Formula	Symmetry	Case	experimental value	Theory	Remark	Calculated band gap [eV]
PbZn3Se3Te	R3m	-	-	HSE06	-	0.69
intermetallic Ta2V3	Fmmm	at a pressure of 12 GPa	-	GAM	-	0.00
Rb2AuCl	Cmcm	-	-	PBEsol	-	0.22
V3NbC2N2	Pmm2	-	-	PBEsol+SOC	-	0.00
Al5PAs2Sb2	Imm2	-	-	HSE06	-	1.59
barium magnesium phosphide (Ba2MgP2)	Cmc2_1	-	-	HSE06	-	1.62
intermetallic TiPtAl	P6_3/mmc	-	-	WC	-	0.00
Lu2BiSbO8	C2	-	-	revPBE0+SOC	-	3.59
magnesium lead sulfide (MgPb2S3)	Immm	-	-	PBEsol	-	0.56
R-Nb2O5	C2/m	+3.6% shear strain between [010] and [001]	unstrained Nb2O5 (phase not stated): band gap 3.49 eV (approximate)	LDA	-	2.20
Al5N2PAs2	R3m	-	-	PBE0	-	0.62
nickel oxide (Ni3O8)	R-3	-	-	LAK	not the ground state	0.00
SrZnO2	Pnma	-	SrZnO2 (Pnma): band gap 3.95 eV (nanostructure, optical absorption edge)	TASK	-	3.80
WSSe	P-3m1	biaxial ε_∥ = -0.8%, (0001) plane	WSSe (P3m1): optical gap 1.89 eV (film, 1 layer, 4 K, reflectance contrast and photoluminescence)	DD-r2SCANH	-	1.35
In6PAs5	P-4m2	-	-	r2SCAN	-	0.22
GaB2As3	P3m1	-	-	r2SCAN	-	0.43
HfTi2Sn	Pmmm	-	-	AM05	-	0.00
Ba4SbAs	Cmcm	-	-	r2SCAN	-	0.00
zinc lead oxide (ZnPbO3)	R32	-	-	HISS	-	1.91
vanadium niobium nitride (VNb2N3)	Cm	-	-	HISS	-	0.00
KHClI	Pm	at a pressure of 2 GPa	-	DD-r2SCANH	-	6.04
rubidium gold hafnium sulfide (Rb2Au2HfS4)	C222	in the unit cell of Rb2Ag2HfS4	-	HISS+SOC	-	2.10
IrAsTe	Pmn21	+2% biaxial strain in the (100) plane, other dimensions held	-	HSE06	-	0.50
Zr3SeS5	R3	-	-	LDA	-	0.79